Hg₃S₂Se in C2
functional: PBE+D3(BJ)
ΔEf: -0.2 eV/atom

arsenolite (arsenic(III) oxide) in Fd3̄m
functional: rev-vdW-DF2
electron effective mass m*: 1.13 m_e

TaNb₂N₃ in P3m1
functional: PET-MAD-S 1.6 (machine-learned potential)
cell volume per atom: 13 Å³/atom

NaAu₃S₂ in C2/m
functional: DFT-PBE
mh* (harmonic average over directions): 1.874 m_e

PbH2 in Fm-3m
functional: SCAN
cell volume per atom: 15 Å³/atom

ScSb₃Te₆ in R3m
functional: DFT (LDA)
computed lowest direct bandgap: 0.296 eV

CoTiNi₂Ge₄ in Pm, (100) in-plane biaxial strain of +1%
functional: DFT-PBEsol
average DOS within approximately ±0.2 eV of the Fermi level: 0.564 states/eV per atom
strain energy: 0.708 meV per atom
direction-averaged in-plane stress σip (positive for tension): 0.916 GPa

spinel zinc thiochromite in Fd3̄m
functional: DFT-r2SCAN
cell volume per atom: 18 Å³/atom
observed: volume 17.72 Å³/atom (diffraction)

Sc₅InN₆ in P2/m, under uniaxial strain of +2% in the [010] direction, other dimensions fixed
functional: DFT-PBE
computed lowest direct bandgap: 0.505 eV

NaAs in P4/mmm
functional: MACE-MPA-0 (machine-learned potential)
min. optical phonon freq. at Γ (imag. as negative): 111.6 1/cm

Ge₃C in P4̄m2
functional: r²SCAN+D3(BJ)
remark: doubtful: it includes the strain energy of another functional's geometry
ΔEf: 0.5 eV/atom

ilmenite-type manganese metastannate, (0001) in-plane biaxial strain of -3%
functional: rigid-ion Morse (force field)
strain energy: 21.82 meV per atom
direction-averaged in-plane stress σip (positive for tension): -9.857 GPa